Q: What does PBEsol give for Al replacing Si (next to 4 Hf and 4 Si) in HfSi2 (C2/c, No. 15) (1 in 20)?
A: The substitution energy is 0.11 eV.

Task: estimate the PBE+D3(BJ) result for WMoS2Se2 (P3m1).
Answer: lattice constant a 3.214 Å and lattice constant c 12.41 Å

Task: estimate the PBE result for the (11-20) surface of BeTiCTe (R3m) (8.4 Å film) (remark: doubtful: the cells may differ in a second way, such as a distortion that only some of them made, so their differences needn't come from the stated change).
Answer: density of states within about 0.2 eV of the Fermi level 0.549 states/eV per atom

Q: What does PBE give for Zr replacing Hf (8-fold site) in Hf5Si3N (P63/mcm, No. 193) (1 in 20)?
A: The lattice constant a is 7.827 Å, the lattice constant c is 5.553 Å, the mean distance from the doped site to its 8 nearest neighbours is 2.767 Å and the change in volume per atom is 0.194 %.

Q: What does HSE06@PBE give for a two-dimensional structure of SnGeS2Se2 (Cm, No. 8) (1 layer)?
A: The ionization potential is 6.35 eV.

Task: estimate the PBE+D3(BJ) result for the Sn4C3Ge (11-20) surface (R3m, No. 160) (3.8 Å film).
Answer: electron affinity 4.34 eV

Task: estimate the PBE result for the (010) surface of In3PAsSb (Imm2) (4.4 Å film).
Answer: ionization potential 4.81 eV

Q: What does PET-OMAD-S+D3(BJ) (machine-learned potential) give for zinc-blende CdSe (F-43m)?
A: The volume is 27.3 Å³ per atom.
As measured, CdSe (P63mc) has a volume of 28.05 Å³/atom (diffraction).

Q: What does HSE06 give for a two-dimensional structure of CrPSe4 (C2/m, No. 12) (2 layers)?
A: The largest spin moment on one atom is 3.159 μB.

Q: What does PBE give for Fe substituting for Ru in FeSi-type RuSi (P213) (1 in 16)?
A: The calculated gap between filled and empty levels is 0.188 eV.

Q: What does PBEsol give for K4Ta3NbS12 (R3m, No. 160) (remark: doubtful: the cell and its end members may not have kept one structure)?
A: The energy of mixing from KNbS3 and KTaS3 in the R3m structure is -0.214 meV/atom.

Q: What does WC give for a sheet of Mo4S6TeSe (remark: doubtful)?
A: The ionization potential is 5.95 eV.

Q: What does PET-OMat-S (machine-learned potential) give for a neutral Al interstitial in ordered AlP0.5Sb0.5 (P3m1, No. 156) (36-atom cell, from the pure elements)?
A: The formation energy is 2.00 eV.

Task: estimate the HSE06 result for the rock-salt PbS (001) surface (Fm-3m, No. 225) (5.9 Å film).
Answer: calculated smallest direct gap 2.169 eV
Measurements on bulk PbS (rocksalt, Fm-3m) find a smallest direct gap of 0.41 eV (300 K).

Task: estimate the PBEsol result for Ti substituting for Mn in MnFeNi6 (Fm-3m) (1 in 4).
Answer: substitution energy -1.22 eV

Task: estimate the PBE+D3 result for the ordered In0.5Ga0.5Sb (11-20) surface (P3m1, No. 156) (6.8 Å film).
Answer: ionization potential 4.88 eV

Task: estimate the PBE result for the ordered Mg0.5Zn0.5O (010) surface (Cmmm, No. 65) (3.9 Å film).
Answer: mean distance to the nearest neighbour 1.929 Å, distance between the film's outermost nuclei 2.784 Å and shortest distance between two atoms 1.922 Å

Q: What does HSE06 give for the Ni2O3 (0001) surface (R-3c, No. 167) (4.4 Å film)?
A: The net magnetic moment is 0.40 μB per atom.

Q: What does PET-OMAD-S+D3(BJ) (machine-learned potential) give for BiSbTe3 (Cm, No. 8)?
A: The volume is 30.6 Å³ per atom.

Task: estimate the PBE result for CaAgP (P-62m, No. 189).
Answer: calculated band gap 0.00 eV

Q: What does PBE give for Fe4Te3S5 (R3)?
A: The volume is 15.9 Å³ per atom.

Q: What does PBEsol give for TiTaSi4 (F222, No. 22)?
A: The formation energy is -0.63 eV per atom.

Task: estimate the PBE result for the NaMgAs (001) surface (P4/nmm, No. 129) (14.4 Å film).
Answer: electron affinity 2.01 eV

Task: estimate the WC result for the hexagonal close-packed Zr (0001) surface (15.4 Å film) (remark: doubtful: it includes the strain energy of another functional's geometry).
Answer: surface energy 1.76 J/m²
In experiments on Zr (α (hcp), P63/mmc), the mean surface energy is 1.9 J/m².

Q: What does revPBE+D3 give for a sheet of In2TeSe (R3m) (2 layers)?
A: The calculated smallest direct gap is 0.904 eV.

Q: What does LDA give for Zn replacing Al in ordered AlAs0.75P0.25 (P-43m, No. 215) (1 in 16) (remark: doubtful: it includes the strain energy of another functional's geometry)?
A: The substitution energy is 1.37 eV.

Task: estimate the PET-OMAD-S (machine-learned potential) result for Pt3Pd2 (C2/m, No. 12).
Answer: volume 14.8 Å³ per atom

Task: estimate the PBE result for the CuInS2 (11-20) surface (P3m1, No. 156) (3.9 Å film).
Answer: ionization potential 5.16 eV
In the lab, CuInS2 (I-42d) shows an ionisation energy of 5.05 eV.

Task: estimate the LDA result for a neutral O-site vacancy (3-fold site) in monoclinic ZrO2 (24-atom cell, Zr-rich) (remark: doubtful: it includes the strain energy of another functional's geometry).
Answer: formation energy 1.01 eV

Q: What does PBE give for a neutral Sr-site vacancy in Sr2LaRuO6 (R-3, No. 148) (30-atom cell) (remark: not the ground state)?
A: The net spin moment of the cell is 7 μB and the largest spin moment on one atom is 1.650 μB.

Q: What does SevenNet-0 (machine-learned potential) give for Ti replacing Hf (site 1 of 2) in Hf4WC5 (R-3m, No. 166) (1 in 12)?
A: The substitution energy is 0.28 eV.

Q: What does PBE give for the CrS2 (110) surface (I-42d, No. 122) (5.4 Å film)?
A: The net magnetic moment is 0.67 μB per atom.